First-principles data

Calculations on monoclinic Al₃In₅P₂As₂Sb₄ (Cm) with PBE+D3 yield a formation energy per atom of -0.21 eV atom⁻¹.

Calculations on rhombohedral Cd₅SeTe₄ (R3m) with SevenNet-l3i5 (machine-learned potential) yield a formation energy per atom of -0.50 eV atom⁻¹.

With LDA, we obtain for a sheet of Y2C2IBr (Cm) (1 layer) (remark: doubtful: it includes the strain energy of another functional's geometry) a formation energy per atom of -1.16 eV atom⁻¹.

With GGA-PBE, we obtain for cubic In₄AsP₃ (P4̄3m) a formation energy per atom of -0.24 eV atom⁻¹.

Calculations on HfSnGeSiO8 (C2) with GGA-PBEsol yield a formation energy per atom of -2.30 eV atom⁻¹.

Calculations on orthorhombic CrNbSe₄ (Pmn2₁) with LDA (remark: doubtful: it includes the strain energy of another functional's geometry) yield a formation energy per atom of -0.60 eV atom⁻¹.

With r2SCAN+rVV10, we obtain for a two-dimensional crystal of epsilon-indium monoselenide (P6̄m2) (1 layer) (remark: doubtful: it includes the strain energy of another functional's geometry) a formation energy per atom of -0.60 eV atom⁻¹.

Calculations on Cs2SnPbI6 (Pmn21) with PET-OMat-S (machine-learned potential) yield a formation energy per atom of -1.13 eV atom⁻¹.

Calculations on PdPt3Al3Ge (P1) with r²SCAN (remark: doubtful: it includes the strain energy of another functional's geometry) yield a formation energy per atom of -0.87 eV atom⁻¹.

With GGA-PBE, we obtain for B33 ZrNi (Cmcm) a formation energy per atom of -0.48 eV atom⁻¹. As measured, it has a formation enthalpy of -101 kJ/mol, or -0.5234 eV/atom (298 K, direct synthesis calorimetry).

With revPBE, we obtain for orthorhombic Na₃PN₂O₆ (Imm2) (remark: doubtful: it includes the strain energy of another functional's geometry) a formation energy per atom of -1.10 eV atom⁻¹.

Calculations on orthorhombic In₃P₂Sb (C222) with BLYP (remark: doubtful: it includes the strain energy of another functional's geometry) yield a formation energy per atom of -0.20 eV atom⁻¹.

With revPBE+D3(BJ), we obtain for trigonal MgZnSSe (P3m1) (remark: doubtful: it includes the strain energy of another functional's geometry) a formation energy per atom of -0.99 eV atom⁻¹.

Calculations on monoclinic Si₅C₃Ge₂ (Cm) with MACE-MPA-0 (machine-learned potential) yield a formation energy per atom of 0.19 eV atom⁻¹.

With PET-OMAD-S (machine-learned potential), we obtain for orthorhombic PtPdSi₂ (Pmc2₁) a formation energy per atom of -0.68 eV atom⁻¹.

Calculations on AlTaO4 (Pbcn) with MACE-MPA-0 (machine-learned potential) yield a formation energy per atom of -3.10 eV atom⁻¹.

Calculations on monoclinic TiGe₂O₆ (C2) with MS2 (remark: doubtful: it includes the strain energy of another functional's geometry) yield a formation energy per atom of -2.07 eV atom⁻¹.

With PBE+D3(BJ), we obtain for rhombohedral InGaSeTe (R3m) a formation energy per atom of -0.39 eV atom⁻¹.

Calculations on a two-dimensional crystal of ScCl₃ (scandium(III) chloride) with GGA-PBE yield a formation energy per atom of -2.15 eV atom⁻¹.

Calculations on tetragonal BaPbTi₂O₆ (I4mm) with GGA-PBEsol yield a formation energy per atom of -2.82 eV atom⁻¹.

Calculations on β-quartz germanium oxide with r2SCAN+D3(BJ) yield a formation energy per atom of -1.72 eV atom⁻¹. As measured, GeO2 (P3121) has a formation enthalpy of -550 kJ/mol (298 K, thermochemical tables).

With optB88-vdW, we obtain for CdTa2O6 (C2/m) a formation energy per atom of -2.90 eV atom⁻¹.

With PET-OMat-S (machine-learned potential), we obtain for cubic Cs₂GeCl₆ (cesium hexachlorogermanate) (Fm3̄m) a formation energy per atom of -1.61 eV atom⁻¹. In experiments on Cs2GeCl6 (Fm-3m), the formation enthalpy is -1451 kJ/mol, or -1.671 eV/atom (single crystal, 298 K).

With PET-MAD-S 1.6 (machine-learned potential), we obtain for Mo2SeTe3 (Pmn21) (remark: doubtful: it includes the strain energy of another functional's geometry) a formation energy per atom of -0.40 eV atom⁻¹.

Calculations on a two-dimensional crystal of monoclinic HfZrS₂Se₂ (Cm) (1 layer) with PBE+D3(BJ) yield a formation energy per atom of -1.41 eV atom⁻¹.

With MACE-MPA-0 (machine-learned potential), we obtain for a two-dimensional crystal of rhombohedral GeBiSbTe₄ (R3m) (1 layer) (remark: doubtful: it includes the strain energy of another functional's geometry) a formation energy per atom of -0.17 eV atom⁻¹.

With GGA-PBEsol, we obtain for cubic Li₄Mg₄AsP₃ (P4̄3m) a formation energy per atom of -0.76 eV atom⁻¹.

With GGA-PBEsol, we obtain for seifertite (SiO2) (Pbcn) a formation energy per atom of -2.77 eV atom⁻¹. In experiments on SiO2 (phase not stated), the formation enthalpy is -217.5 kcal/mol (298 K, rotating bomb calorimetry).

With r²SCAN, we obtain for monoclinic Ge₄InBiSb₂Te₁₀ (Pm) (remark: doubtful: it includes the strain energy of another functional's geometry) a formation energy per atom of -0.08 eV atom⁻¹.

Calculations on rhombohedral GaAlO₃ (R32) with GGA-PBEsol yield a formation energy per atom of -2.51 eV atom⁻¹.

Calculations on orthorhombic K₂AgP (Cmcm) with GGA-PBEsol yield a formation energy per atom of -0.34 eV atom⁻¹.

With GGA-PBEsol, we obtain for HfTa2Ge2Si4 (C222) a formation energy per atom of -0.52 eV atom⁻¹.